BaAuSnBi [Cmcm] by r²SCAN -> energy of formation -0.67 eV per atom
Rb3HfBi3 [Cm] by PBE -> energy of formation -0.18 eV per atom
CsBaAs [Pnma] by r²SCAN+rVV10 -> energy of formation -1.02 eV per atom
CaHCl [P63/mmc] by r²SCAN+rVV10 -> energy of formation -1.73 eV per atom [experiment: CaHCl (P4/nmm): formation enthalpy = -504.2 kJ/mol (at 298 K)]